compound & space group & case & lab value & method & result \\
\hline
Cd2BaLi2Ge2 & R-3m, no. 166 & uniaxial [1-100] strain of -2% & unstrained Cd2BaLi2Ge2 (R-3m): a = 4.593, c = 26.119 Å (single crystal, 200 K, single-crystal X-ray diffraction) & GGA-PBEsol & lattice constant a 4.491 Å; cell length c 25.91 Å; density ρ 5.664 g cm⁻³; average nearest-neighbor distance ⟨d_NN⟩ 2.784 Å; shortest Cd–X distance (X in the first shell) 2.658 Å; longest center-to-vertex distance in the Cd coordination polyhedron 2.788 Å \\
Hf6ZrTiO2 & P4/mmm & - & - & GGA-PBEsol & heat of formation -1.09 eV per atom \\